orthorhombic RbHS (space group Cmcm)
functional: MS-PBEl
volume: 28.8 Å³ per atom

rhombohedral InZnAsS (space group R3m)
functional: WC
volume: 24.4 Å³ per atom

MgCd4ZnTe6 (space group P3m1)
functional: PET-MAD-S 1.6 (machine-learned potential)
remark: without LO-TO splitting
top optical phonon: 276 cm⁻¹

monoclinic TaSn₂Se₄Te₂ (space group C2/m), (001) plane strained biaxially by -1%
functional: HSE06+D3(BJ)
calculated band gap: 0.00 eV

tetragonal SnBe₂SiAs₄ (space group I4̄), (110) plane strained biaxially by -1.6%
functional: GW (G0W0 from r2SCAN)
calculated smallest direct gap: 1.386 eV

Hf2TaSe4Te2 (space group P3m1)
functional: BEEF-vdW
energy of formation: -0.94 eV per atom

monoclinic AlGaCaSe₂S₂ (space group P2₁), (010) plane strained biaxially by +1.6%
functional: r2SCAN+D3(BJ)-ATM
energy relative to the unstrained cell: 4.460 meV/atom
mean in-plane stress, positive in tension: 1.801 GPa

orthorhombic TaSr₂RbO₅ (space group Immm)
functional: PET-OMat-S (machine-learned potential)
lowest optical phonon at the zone centre (negative if imaginary): 67.91 cm⁻¹
mean lattice thermal conductivity at 300 K: 3.386 W/(m K)
mean lattice thermal conductivity at 300 K with a single isotope of each element: 3.394 W/(m K)

hexagonal KSe (space group P6₃/mmc)
functional: r²SCAN
remark: doubtful
mean electronic relative permittivity: 3.679
long-wavelength refractive index (mean over directions): 1.918

orthorhombic MoWN₂ (space group Amm2)
functional: HISS
density of states within about 0.2 eV of the Fermi level: 0.436 states/eV per atom

trigonal GeSi₂ (space group P3̄m1), under biaxial strain of +1% in the (0001) plane, other dimensions fixed
functional: r²SCAN
mean distance to the nearest neighbour: 2.384 Å
shortest distance from Si to its first shell of neighbours: 2.350 Å
longest distance from Si to its first shell of neighbours: 2.414 Å

cubic InRh₂Mg (space group Fm3̄m)
functional: HSE
lowest optical phonon at the zone centre (negative if imaginary): 175.2 cm⁻¹

trigonal HfSeTe (space group P3m1)
functional: r2SCAN+rVV10
remark: without LO-TO splitting
top optical phonon: 204 cm⁻¹

monoclinic TiP₄ (space group C2/m)
functional: vdW-DF3-opt1
density of states within about 0.2 eV of the Fermi level: 0.461 states/eV per atom

tetragonal AgEuSeF (space group P4/nmm), under uniaxial strain of +3% in the [110] direction
functional: GGA-PBEsol
calculated band gap: 0.00 eV
experimental value: unstrained AgEuSeF (P4/nmm): band gap = 2.11 eV (powder, diffuse reflectance spectroscopy)

hexagonal AlCaPO (space group P6₃mc)
functional: GGA-PBEsol
volume: 17.3 Å³ per atom

monoclinic Zn₂PtNi₃La₄ (space group Cm)
functional: PET-OMat-S (machine-learned potential)
bulk modulus: 74 GPa

orthorhombic Pd₃W₂MoHf₆ (space group Cmmm)
functional: r²SCAN
energy of formation: -0.39 eV per atom

monoclinic Cd₄SeS₂Te (space group Cm)
functional: r²SCAN
volume: 28.6 Å³ per atom

orthorhombic CuRu (space group Pmma)
functional: GGA-PBEsol
energy of formation: 0.29 eV per atom

NiAu2 (space group I4/mmm)
functional: HSEsol
volume: 14.6 Å³ per atom

Si4CGe3 (space group Amm2)
functional: BEEF-vdW
density of states within about 0.2 eV of the Fermi level: 0.069 states/eV per atom

tetragonal CuPdSc₂ (space group P4/mmm)
functional: GGA-PBEsol
lowest optical phonon at the zone centre (negative if imaginary): 108.6 cm⁻¹
resistivity from phonons at 300 K (along c): 19.20 μΩ cm
electrons' mean free path at 300 K: 5.209 nm

CaLa2Ru (space group R-3m)
functional: PET-OMat-S (machine-learned potential)
lowest optical phonon at the zone centre (negative if imaginary): 37.87 cm⁻¹